Within DFT (r2SCAN), tetragonal LiSi2B (space group P4_2/mnm) is found to have an E_form of -0.04 eV/atom.
Mg3NiO4 (space group Pm-3m) was studied in r2SCAN+U fit to orders, Monte Carlo, where its T_N (fit to magnetic configurations) equals 347 K.
cubic NaPbFe2O6 (space group Fm-3m) was studied in DFT (r2SCAN), where its lowest energy among non-FM spin configurations, referenced to FM equals 72 meV per magnetic atom.
Within r2SCAN+U, cubic Ba2HfZrO6 (space group Fm-3m) is found to have a ρ of 7.22 g/cm^3 and an energy relative to competing phases of 0 meV/atom.
trigonal NaCa2Al6 (space group P-3m1) was studied in DFT (r2SCAN), where its magnetic moment equals 0.00 μB per atom.
Within r2SCAN+rVV10, SrMn2O4 (space group Ama2) is found to have a ρ of 5.38 g/cm^3, an energy relative to competing phases of 42 meV/atom and a cohesive energy Ec of 5.36 eV/atom.
Within r2SCAN+rVV10, monoclinic AlNbO4 is found to have a theoretical energy gap of 4.03 eV.
rhombohedral MnRuCl6 (space group R3) was studied in r2SCAN+U+rVV10, where its E_form equals -1.05 eV/atom.
As measured, Rb2P3 (Fmmm) has a volume of 31.77 Å³/atom (diffraction). orthorhombic Rb2P3 (space group Fmmm) was studied in DFT (r2SCAN), where its mean atomic volume equals 32.2 Å³ per atom.
Within DFT-PBE, rhombohedral Cs4HgP2 (space group R-3m) is found to have an E_form of -0.38 eV/atom.
CrPSe3 (space group Cmc21) was studied in DFT (r2SCAN), where its theoretical energy gap equals 0.32 eV.
monoclinic FeAl3O6 (space group Pm) was studied in DFT (r2SCAN), where its maximum magnetic moment on an individual atom equals 3.84 Bohr magnetons, its saturation magnetization equals 0.00 T and its lowest energy among non-FM spin configurations, referenced to FM equals -152 meV per magnetic atom.
Within r2SCAN+U, orthorhombic Sr2FeGaO5 (space group Ima2) is found to have a ρ of 5.21 g/cm^3 and an energy relative to competing phases of 0 meV/atom.
Within DFT (r2SCAN), tetragonal Mo2FeSi2 (space group P4/mbm) is found to have a maximum magnetic moment on an individual atom of 2.83 Bohr magnetons, a saturation magnetization of 0.00 T, an unsigned degree of spin polarisation at EF of 0.0 % and a lowest energy among non-FM spin configurations, referenced to FM of -123 meV per magnetic atom.
Zr2N (space group P42/mnm) was studied in DFT (r2SCAN), where its E_form equals -1.38 eV/atom.
tetragonal Ti8Co16Ga3Ge4C2 (space group I4/mmm) was studied in DFT (r2SCAN), where its magnetic moment equals 0.45 μB per atom.
Within r2SCAN+U, monoclinic Li2CoTiO4 (space group C2) is found to have a maximum magnetic moment on an individual atom of 2.54 Bohr magnetons, a saturation magnetization of 0.00 T and a lowest energy among non-FM spin configurations, referenced to FM of -49 meV per magnetic atom.
hexagonal SrAs2O6 (space group P6_3/mcm) was studied in DFT (r2SCAN), where its electronic contribution to the dielectric constant from r2SCAN equals 3.26.
Rb2NaTaS4 (space group C2) was studied in hybrid DFT (HSE06), where its theoretical energy gap equals 3.63 eV.
Within DFT (r2SCAN), cubic K2WSe4 (space group Fd-3m) is found to have an E_form of -0.86 eV/atom.
Experiment gives Mn3C (Pnma) a density of 7.53 g/cm³ (X-ray). Within DFT-PBE, Mn3C (space group Pnma) is found to have a ρ of 7.98 g/cm^3, an energy relative to competing phases of 8 meV/atom, a cohesive energy Ec of 4.96 eV/atom and a DOS at the Fermi level of 1.06 per eV per atom.
Within r2SCAN+rVV10, tetragonal CsBaBi (space group P4/nmm) is found to have a theoretical direct band gap of 1.01 eV.
Within r2SCAN+U+rVV10, MnNbBr6 (space group P-31m) (remark: the magnetic order is undecided) is found to have a maximum magnetic moment on an individual atom of 4.48 Bohr magnetons, a saturation magnetization of 0.20 T and a lowest energy among non-FM spin configurations, referenced to FM of 0.3 meV per magnetic atom.
Au2O(SO4) (space group Cmme) was studied in r2SCAN+rVV10, where its ρ equals 7.43 g/cm^3, its energy relative to competing phases equals 226 meV/atom and its cohesive energy Ec equals 3.64 eV/atom.
Within DFT-PBE, orthorhombic Hf2ZnBi2 (space group Immm) is found to have a mean atomic volume of 24.2 Å³ per atom.
Within r2SCAN+D4, monoclinic SbPO2F4 (space group C2) is found to have a ρ of 3.56 g/cm^3.
tetragonal Na2PdH6 (space group P4_2/mnm) was studied in DFT (r2SCAN), where its magnetic moment equals 0.00 μB per atom.
Within DFT-PBE, monoclinic Ca2VBr2Cl4 (space group C2/m) is found to have an E_form of -1.89 eV/atom.
VBO4 (space group I41/amd) was studied in a learned potential, quasi-harmonic to first order, on a structure that the potential relaxed and DFT didn't, where its αc (300 K, MLIP) equals 2.8 ppm/K.
Within r2SCAN+rVV10, cubic Rb2AgSbCl6 is found to have an E_form of -1.52 eV/atom.
Within rev-vdW-DF2, tetragonal Cs2Mg2I5Br (space group I4/mmm) is found to have an E_form of -1.33 eV/atom.
tetragonal ScSbTe (space group P4/nmm) was studied in r2SCAN+rVV10, where its shear modulus of elasticity equals 35 GPa and its Young's modulus equals 89 GPa.